DFT results

monoclinic calcium niobium sulfide CaNb2S6 (space group C2/m), -1% uniaxial strain along [100] / hybrid DFT (HSE06) / a: 11.80 Å / lattice constant b: 4.618 Å / lattice parameter c: 8.834 Å / ρ: 3.180 g cm⁻³ / avg. NN distance r_NN: 2.354 Å / min. Nb–1NN distance: 2.243 Å
trigonal titanium rhenium selenide TiReSe4 (space group P-3m1), on the lattice of TiReS4 / DFT (LDA) (remark: doubtful: the average over energy may be far from the value at the Fermi level itself, and can even change the other way) / N(E) within ~0.4 eV of E_F: 0.715 states/eV per atom
Ba4IrO6 (space group R-3c) / DFT (LDA) / largest local spin magnetic moment μ_spin: 0.494 μ_B
CH7P7O4 (space group Pc) / rVV10 / electron band mass: 2.63 mₑ
monoclinic C4H8CuN2O4 (space group P21/c) / r2SCAN+rVV10 / magnetization M: 0.05 μB per atom
Fe2AuNi4 (space group Imm2) / DFT (r2SCAN) / magnetization M: 1.25 μB per atom
La3Au2 (space group P4/mbm) / PET-OMAD-S (machine-learned potential) / heat of formation: -0.68 eV/atom
triclinic C10H12N2O4 (space group P-1) / rVV10 / V/N: 8.6 A^3/atom; vs experimental value: volume 9.23 Å³/atom (294 K, diffraction)
tetragonal Rb-Zn-Bi compound RbZnBi (space group P4/nmm) / DFT (LDA) / V/N: 30.4 A^3/atom
orthorhombic indium bismuth sulfide In5Bi3S3 (space group Pmm2) / AK13 / R(589 nm): 35.46 % / imaginary part of the refractive index at 589 nm: 1.284 / refractive index at a wavelength of 193 nm: 1.084 / imaginary part of the refractive index at 193 nm: 1.692
tetragonal barium lead titanium oxide Ba2Pb4TiO8 (space group I4/mmm) / DD-r2SCANH / calculated E_g^dir: 1.389 eV / median optical transition energy: 5.353 eV
tetragonal CaPdBN (space group P4/nmm), +1% biaxial strain in the (110) plane / SevenNet-l3i5 (machine-learned potential) / V/N: 14.0 A^3/atom